Computed values

MnAs (manganese monoarsenide) (Pnma) by PBEsol -> density 7.954 g/cm³, average nearest-neighbor distance 2.331 angstrom, unit-cell edge length a 5.406 angstrom, b-axis lattice constant 3.365 angstrom, c 5.962 angstrom, As–neighbour distance averaged over the 8 closest atoms 2.535 angstrom [observed: MnAs (P63/mmc): density 6.18 g/cm³]
BrClCsISn (Pmmm), periodic 1/1 multilayer by PBEsol -> V/N 38.4 Å3/atom
CaLa (P4/nmm), periodic 2/2 multilayer by PET-MAD-S 1.6 (machine-learned potential) -> V/N 39.2 Å3/atom
CoCuPt (Imm2) by PBEsol -> E_form -0.02 eV/atom
zinc-blende gallium monophosphide by MACE-MPA-0+D3(BJ) (machine-learned potential) -> V/N 20.2 Å3/atom [observed: volume 20.24 Å³/atom (diffraction)]
CoFeMnNi2 (Pc), periodic 2/2 multilayer by LDA -> net magnetization 1.59 Bohr magnetons per atom
PtSe2 (platinum(IV) selenide), 2D sheet, parallel-stacked bilayer with Se directly above non-interfacial Se by LDA (VWN) -> calculated minimum direct band gap 0.765 eV
GeC (germanium carbide), 2D sheet by rev-vdW-DF2 -> unit-cell edge length a 3.231 angstrom, average nearest-neighbor distance 1.865 angstrom, height difference Δz between the highest and lowest atoms 0.000 angstrom
Al2GeI2, 2D sheet, 180°-twisted bilayer, I-on-I stacking by LDA -> DOS near EF (about ±0.2 eV) 0.222 states/eV per atom, bilayer binding energy 0.076 J m-2
SSeTeZn3 (Cm) by PBE -> V/N 24.2 Å3/atom
AgK2P (Cmcm) by PBE -> E_form -0.37 eV/atom
KPSn (P63mc) by LDA -> calculated bandgap 0.69 eV
Al2As2GaN2Sb (P3m1), periodic 1/1 multilayer by MACE-MPA-0 (machine-learned potential) -> V/N 18.7 Å3/atom
SnGe2 (Imma) by LDA -> DOS near EF (about ±0.4 eV) 0.130 states/eV per atom
AlAsGaN (P3m1) by PBEsol -> unit-cell edge length a 3.565 angstrom, c 5.991 angstrom, density 4.675 g/cm³, average nearest-neighbor distance 2.060 angstrom, mean nearest-neighbour distance of Al 1.881 angstrom
FeW (P4/mmm), periodic 3/3 multilayer by RPBE -> DOS near EF (about ±0.4 eV) 0.735 states/eV per atom, spin polarization P close to the Fermi level -9.60 %, largest atomic spin magnetic moment 2.566 μ_B
ordered Mo0.5W0.5S1.5Se0.5 (P3m1), periodic 1/1 multilayer by GFN1-xTB (tight binding) (remark: doubtful: it relaxed to a cell whose proportions differ from the given one's by over 8%) -> hole effective mass mh* harmonically averaged over directions 0.776 m0
Sb2Se2Te, 2D sheet, 2L, parallel orientation, Se eclipsing Se by PBE+D3(BJ) (remark: doubtful) -> electron affinity 4.22 eV
Sb2SSeI2 (Pmn21) by PET-MAD-S 1.6+D3(BJ) (machine-learned potential) -> Hill-averaged shear modulus GH 11.04 GPa, Hill-averaged Young's modulus 28.04 GPa, Poisson's ratio (Hill) 0.270
SrCoO2 (P4/mmm) by PBE -> DOS near EF (about ±0.4 eV) 0.645 states/eV per atom, spin polarization P close to the Fermi level -73.14 %, largest atomic spin magnetic moment 1.824 μ_B
MoNbS2Se2 (Pm), periodic 2/2 multilayer by PBE+D3(BJ) -> E_form -0.92 eV/atom
Mo6NbW (Pmmm), periodic 1/1 multilayer by optB88-vdW -> DOS near EF (about ±0.4 eV) 0.565 states/eV per atom, Hill-averaged shear modulus GH 110.5 GPa, Hill-averaged Young's modulus 289.4 GPa
GePtZr (F-43m) by PET-OMat-S (machine-learned potential) -> bulk modulus K 141 GPa
ordered MoS0.5SeTe0.5 (Pm) by rev-vdW-DF2 -> V/N 21.0 Å3/atom
TiGeSi (F222) by PET-OMat-S (machine-learned potential) -> V/N 15.2 Å3/atom
CsKAl2F8 (P-4m2), 1 + 1 superlattice by PBEsol -> V/N 17.9 Å3/atom
ordered ThSi0.5Ge0.5Te (P4/nmm), periodic 2/2 multilayer by r²SCAN -> density 8.344 g/cm³, average nearest-neighbor distance 3.088 angstrom, unit-cell edge length a 4.203 angstrom, c 36.95 angstrom, Si–neighbour distance averaged over the 8 closest atoms 3.014 angstrom, Ge–neighbour distance averaged over the 8 closest atoms 3.031 angstrom
ordered GaSb0.5As0.5 (P-4m2), periodic 3/3 multilayer by PET-MAD-S 1.6 (machine-learned potential) -> Hill-averaged shear modulus GH 35.89 GPa, Hill-averaged Young's modulus 88.72 GPa, Poisson's ratio (Hill) 0.236, empirically estimated Vickers hardness 5.419 GPa, aggregate compressional wave velocity VP 4.380 km s⁻¹, polycrystalline shear wave velocity 2.574 km s⁻¹
half-Heusler LuPtBi (F-43m) by SevenNet-l3i5 (machine-learned potential) -> E_form -1.00 eV/atom
STaTe, 2D sheet, parallel bilayer, S-on-Ta stacking by LDA (remark: doubtful) -> WF 4.34 eV
SSeZr, 2D sheet, parallel bilayer, Se-on-Zr stacking by LDA -> bilayer binding energy 0.159 J m-2
ordered Hg0.5Mg0.5Se0.5Te0.5 (Pmm2) by PET-OMAD-S (machine-learned potential) -> V/N 30.6 Å3/atom